When BiK₂SbTe₄ (C2/m) is calculated with PET-OMat-S (machine-learned potential), the bulk modulus is 25 GPa. When ScSbSeTe₂ (R3m) is calculated with DFT-LDA, the bulk modulus is 46 GPa. When Ba3Al2Pb2 (Immm) is calculated with PET-MAD-S 1.6 (machine-learned potential), the bulk modulus is 30 GPa. When W3MoS8 (P-6m2) is calculated with GFN1-xTB (tight binding) (remark: doubtful: it relaxed to a cell whose proportions differ from the given one's by over 8%), the bulk modulus is 61 GPa. We ran SevenNet-l3i5 (machine-learned potential) on TiHfC₂ (Pmmn) and found that its bulk modulus is 241 GPa. We ran SevenNet-0 (machine-learned potential) on GeZnSn2O6 (R3) (remark: doubtful: it relaxed to a cell whose proportions differ from the given one's by over 8%) and found that its bulk modulus is 32 GPa. We ran SevenNet-l3i5+D3(BJ) (machine-learned potential) on SnHf₂SiO₈ (I4̄m2) and found that its bulk modulus is 202 GPa. When Fe (Fm-3m) is calculated with r²SCAN+rVV10 (remark: doubtful), the bulk modulus is 323 GPa. Experiment gives Fe (Im-3m) a bulk modulus of 168.3 GPa (300 K). When Sn₂SSe (P4/mmm) (at the lattice parameters of Pb₂SSe) is calculated with DFT (PBEsol), the bulk modulus is 41 GPa. When Sn₃Ge₃N₈ (Pm) is calculated with SevenNet-l3i5+D3(BJ) (machine-learned potential), the bulk modulus is 99 GPa. When cubic perovskite SnPbO₃ is calculated with DFT (PBEsol), the bulk modulus is 141 GPa. When BiNb (I4₁md) is calculated with DFT-LDA, the bulk modulus is 126 GPa. When GeWO5 (Pm) is calculated with MACE-MPA-0 (machine-learned potential), the bulk modulus is 110 GPa. We ran SevenNet-0 (machine-learned potential) on ScLiF₄ (R3̄m) and found that its bulk modulus is 59 GPa. When 6H-SiC (P63mc) (started as P63mc) is calculated with SevenNet-l3i5+D3(BJ) (machine-learned potential), the bulk modulus is 217 GPa. Measurements on it find a bulk modulus of 230.2 GPa (6H, pressure derivative fixed at 4, XRD). We ran MACE-MPA-0 (machine-learned potential) on Pt₂GeSi (Pmc2₁) and found that its bulk modulus is 166 GPa. When zinc-blende InSb (F-43m) is calculated with DFT (PBE), the bulk modulus is 37 GPa. Experiment gives it a bulk modulus of 47.4 GPa (zincblende). We ran DFT (r2SCAN) on rock-salt GaAs (Fm3̄m) and found that its bulk modulus is 84 GPa. In the lab, GaAs (zincblende, F-43m) shows a bulk modulus of 75.4 GPa. We ran PET-MAD-S 1.6 (machine-learned potential) on SiGe (I4̄m2) and found that its bulk modulus is 77 GPa. When zinc-blende CdO is calculated with PET-OMat-S (machine-learned potential), the bulk modulus is 92 GPa. Experiment gives CdO (Fm-3m) a bulk modulus of 140 GPa. We ran DFT (PBEsol) on InSc₂BN₄ (P2/m) and found that its bulk modulus is 110 GPa. When CoCu (Pmmn) is calculated with DFT (PBEsol), the bulk modulus is 193 GPa. We ran MACE-MPA-0 (machine-learned potential) on Ir₂CoRuSi₈ (P4mm) and found that its bulk modulus is 166 GPa. We ran PET-OMAD-S (machine-learned potential) on In₃NPAs (P3m1) and found that its bulk modulus is 71 GPa. We ran PET-OMat-S (machine-learned potential) on Ga2AlNAs2 (Imm2) and found that its bulk modulus is 84 GPa. When rock-salt BaS is calculated with DFT (PBEsol), the bulk modulus is 47 GPa. When it is measured, the bulk modulus is 55.1 GPa (high-pressure X-ray diffraction). We ran PET-OMat-S (machine-learned potential) on TaNbMo2 (C2/m) and found that its bulk modulus is 216 GPa. When Si₃Ge₈C (Pm) is calculated with GFN1-xTB (tight binding), the bulk modulus is 82 GPa. We ran MACE-MPA-0 (machine-learned potential) on RuAl (P213) and found that its bulk modulus is 178 GPa. As measured, RuAl (Pm-3m) has a bulk modulus of 208 GPa (polycrystal, experimental column of Table 8). When RuIr3Si8 (C2/m) is calculated with PET-OMat-S (machine-learned potential), the bulk modulus is 182 GPa. When AlIn₂PAs₂ (I4̄m2) is calculated with PET-OMat-S+D3(BJ) (machine-learned potential), the bulk modulus is 63 GPa. When AgMo (P2₁/m) is calculated with PET-OMat-S (machine-learned potential), the bulk modulus is 144 GPa.